DFT results

Al4BSb5 in Imm2 by PBEsol => cell volume per atom 26.8 Å³/atom
Mg2Cd4ZnHgTe8 in Imm2, orthorhombic by PBE => cell volume per atom 35.0 Å³/atom
CsCl-type TiCo by EAM (force field) => cell volume per atom 14.2 Å³/atom
PdNi3GeSi in P2_1/m, monoclinic by MACE-MPA-0 (machine-learned potential) => cell volume per atom 12.3 Å³/atom
4H-Si by GFN1-xTB (tight binding) => cell volume per atom 22.0 Å³/atom; vs expt.: Si (Fd-3m): volume 20.02 Å³/atom (300 K, diffraction)
Mg2SSe in P-4m2 by PBE+D3(BJ) => cell volume per atom 24.6 Å³/atom
alpha-cristobalite SiO2 in P4_12_12, tetragonal by LDA => cell volume per atom 13.8 Å³/atom; vs expt.: volume 14.35 Å³/atom (diffraction)
beta-Co by rSCAN => cell volume per atom 10.8 Å³/atom; vs expt.: volume 11.13 Å³/atom (diffraction)